Calculated properties

With r2SCAN+SOC, we obtain for MoN (P63/mmc) (+1.2% biaxial strain in the (11-20) plane) a V/N of 10.2 Å3/atom. In experiments on unstrained MoN (P63mc), the volume is 10.01 Å³/atom (diffraction).
Calculations on MoFe3Si2 (P4/mmm) (+0.8% uniaxial strain along [001]) with MS-B86bl yield a V/N of 11.1 Å3/atom.